With revPBE, we obtain for GeSi3O8 [P2/m] a computed energy gap of 3.02 eV. Calculations on RbNaLi2Cl6 [Pmm2] (at 4.5 GPa) with DFT (PBEsol) yield a computed energy gap of 0.00 eV. With DFT (PBEsol), we obtain for PbSnSSe [R3m] (-0.8% biaxial strain in the (0001) plane) a computed energy gap of 0.00 eV. With HSE03, we obtain for Pb2ZrSnO6 [P4mm] a computed energy gap of 3.27 eV. Calculations on KH2PO3Te [Cm] (+2.4% uniaxial strain along [010]) with HSE06@PBE yield a computed energy gap of 4.06 eV. Calculations on Sr2ZrTiO6 [I4/m] with HSE03 yield a computed energy gap of 3.97 eV. Experiment gives TaTe2 (C2/m) a band gap of 0 eV (metallic, no gap). Calculations on TaTe2 [Pa-3] with rev-vdW-DF2 yield a computed energy gap of 0.00 eV. Calculations on Ga4AlP2As3 [R3m] with DFT-LDA yield a computed energy gap of 0.99 eV. In experiments on unstrained AuSn (B8_1, P63/mmc), the band gap is 0 eV (a metal, no gap). With PW91, we obtain for yuanjiangite (AuSn) (+1% uniaxial strain along [1-100]) a computed energy gap of 0.00 eV. With DFT (PBEsol), we obtain for a two-dimensional structure of SnGeO4 a computed energy gap of 3.00 eV. With PBE0, we obtain for CsRbMnCl4 [I4mm] (spins alternating (001) planes) a computed energy gap of 5.21 eV. When unstrained BaTiO3 (Pm-3m) is measured, the band gap is 3.41 eV (thermal gap from high-temperature equilibrium conductivity (above 600 C), conductivity minimum vs PO2). Calculations on cubic BaTiO3 [Pm-3m] (-0.8% biaxial strain in the (001) plane) with LDA+U yield a computed energy gap of 2.15 eV.